DFT results

[PBEsol] MgO5Te2 (No. 60): high-frequency dielectric constant = 4.71
[B3LYP] Ni3Sn-type InSc3: characteristic Debye temperature Θ = 346 K [lab value: Debye temperature 343 K (from elastic constants, sound velocity)]
[r2SCAN] GdSi (Pnma): a = 7.962 Å, cell parameter along the b axis = 3.872 Å, c lattice constant = 5.786 Å [lab value: a = 7.973, b = 3.858, c = 5.753 Å (diffraction, on the paper's own axes)]
[optB88-vdW] 1T-Se2Sn (No. 164): a = 3.891 Å, c lattice constant = 6.136 Å [lab value: a = 3.811 Å (CdI2 type (C6))]
[RPBE] orthorhombic EuF3 (remark: it relaxed far from the starting structure): formation energy per atom = -3.46 eV/atom [lab value: formation enthalpy -1584 kJ/mol]
[HSE06+D3] cyanospinel C4K2N4Zn: V/N = 21.9 Å^3/atom [lab value: volume 22.41 Å³/atom (diffraction)]
[vdW-DF2] almandine (Al2Fe3O12Si3): a = 11.796 Å [lab value: a = 11.526 Å (almandine)]
[PBE0] alpha-Bi2Mg3: computed energy gap = 0.73 eV [lab value: Bi2Mg3 (amorphous): optical gap 0.26 eV (film, 85 K, as deposited, unannealed, optical absorption)]
[PBE0] Fe4P12Pr (No. 204) (remark: 4f moments left out): total magnetic moment per atom = 0.03 μ_B/atom
[r2SCAN+D3] NaCl-type SbY: elastic stiffness c33 = 162 GPa, elastic stiffness c44 = 28.4 GPa, elastic stiffness c66 = 28.4 GPa
[vdW-DF2] HgTe (F-43m): V/N = 41.0 Å^3/atom [lab value: volume 33.85 Å³/atom (diffraction)]
[PBEsol] Ca3Cr2O12Si3 garnet: V/N = 10.7 Å^3/atom [lab value: volume 10.79 Å³/atom (diffraction)]